First-principles data

beta-Si3N4 in P63/m, (0001) surface, 4.4 Å film / PBE+D3 / ionization potential: 5.8 eV
TiSb2 in I4/mcm / DFT-r2SCAN (remark: doubtful) / density of states within about 0.2 eV of the Fermi level: 0.238 states/eV per atom
α-Ga2O3 in R-3c, rhombohedral / HSE06@PBE / calculated smallest direct gap: 4.148 eV [experiment: smallest direct gap 5.3 eV (α (corundum))]
W3NbS8 in Pmm2, orthorhombic, As_{S} center (site 3 of 4), 1 of 16 replaced / DFT (LDA) (remark: doubtful: it includes the strain energy of another functional's geometry) / substitution energy: 2.5 eV
4H-SnS2 in P63mc, hexagonal, P_{S} center (site 2 of 2), 1 of 16 replaced / MACE-MPA-0+D3(BJ) (machine-learned potential) / substitution energy: 1.9 eV
NbAs in I41md / DFT-PBE / lattice constant a: 3.471 Å / lattice constant c: 11.74 Å / density: 7.882 g/cm³ / mean distance to the nearest neighbour: 2.629 Å / shortest distance between two atoms: 2.629 Å [experiment: a = 3.45, c = 11.671 Å (single crystal, 295 K, single-crystal X-ray diffraction), density 7.93 g/cm³ (tetragonal)]
NiCo2Si6 in P-3m1, trigonal, (11-20) face, 5.7 Å thick / DFT-PBEsol / work function: 4.9 eV
AlLiO2 in P41212, tetragonal, (001) face, 4.7 Å thick / PW91 (remark: doubtful: it includes the strain energy of another functional's geometry) / surface energy: 1.7 J/m²
MgZn7O8 in Pm, neutral O vacancy (site 3 of 8), 32-atom cell / DFT-r2SCAN / calculated widest gap near the Fermi level: 1.969 eV / calculated gap between filled and empty levels: 1.969 eV
Ni2B in I4/mcm, tetragonal, (100) face, 9.8 Å thick / WC / work function: 4.5 eV
FeMnV2 in P4/mmm, tetragonal / DFT-r2SCAN (remark: doubtful) / density of states within about 0.2 eV of the Fermi level: 0.426 states/eV per atom / mean Fermi velocity: 4.628 10⁵ m/s / spin polarisation near the Fermi level: 40.25 % / largest spin moment on one atom: 2.929 μB
hexagonal Na3Sb in P63/mmc / HSE06@PBE / calculated widest gap near the Fermi level: 0.968 eV / calculated gap between filled and empty levels: 0.968 eV [experiment: band gap 1.1 eV (α)]
WTeMo2O12 in P4, tetragonal / DFT-PBEsol / formation energy: -1.7 eV per atom
HfGe5N8 in I-4, tetragonal, V_{N} (q = 0) center (next to 2 Ge and 1 Hf), 28-atom supercell, referenced to the pure elements / DFT-PBEsol / formation energy: 1.6 eV
AlBNAs in R3m, rhombohedral, (11-20) face, 9.8 Å thick / DFT-r2SCAN / electron affinity: 3.8 eV
bulk Janus 3R-MoSSe, 2D sheet, 3-layer-thick film / PBE+D3(BJ) / mean distance to the nearest neighbour: 2.446 Å / height between the outermost atoms: 15.67 Å / mean spacing of the layers: 6.212 Å
TaAs2 in C2/m / DFT-PBEsol / lattice constant a: 9.345 Å / lattice constant b: 3.373 Å / lattice constant c: 7.753 Å / density: 10.35 g/cm³ / mean distance to the nearest neighbour: 2.595 Å / β of the conventional cell: 119.7 ° [experiment: a = 9.329, b = 3.385, c = 7.753 Å (powder XRD, on the paper's own axes), density 10.34 g/cm³ (NbAs2 type, X-ray density, X-ray diffraction)]
NiRu in R-3m, rhombohedral, (11-20) face, 7.8 Å thick / DFT-r2SCAN / work function: 4.5 eV
Ba3HfSn2O9 in P4/mmm, neutral H interstitial, 30-atom cell / DFT-r2SCAN / largest shift of a host atom: 0.302 Å
ordered Al0.5Ga0.5N in P4/mmm, tetragonal / DFT-PBEsol / mean electronic relative permittivity: 6.493 / long-wavelength refractive index (mean over directions): 2.548 [experiment: Al0.5Ga0.5N (alloy, P63mc): electronic permittivity 4.4 (film, in the basal plane, infrared ellipsometry)]
Zn5CdS3Se3 in P3m1, trigonal / DFT-PBEsol / shear modulus (Hill average): 26.59 GPa / Young's modulus (Hill average): 70.51 GPa / elastic constant C11: 103.2 GPa / elastic constant C12: 51.87 GPa
Co2FeMn in P4/mmm, tetragonal / DFT-r2SCAN / density of states within about 0.4 eV of the Fermi level: 0.364 states/eV per atom / spin polarisation near the Fermi level: 35.54 % / largest spin moment on one atom: 3.145 μB
alpha-LiSiNO, V_{N} (q = 0) center, 32-atom supercell, referenced to the pure elements / MACE-MPA-0 (machine-learned potential) / formation energy: 4.9 eV
Sn2HfN4 in P21/m, monoclinic / DFT-PBEsol (remark: doubtful) / hole mass (harmonic mean over directions): 1.633 m_e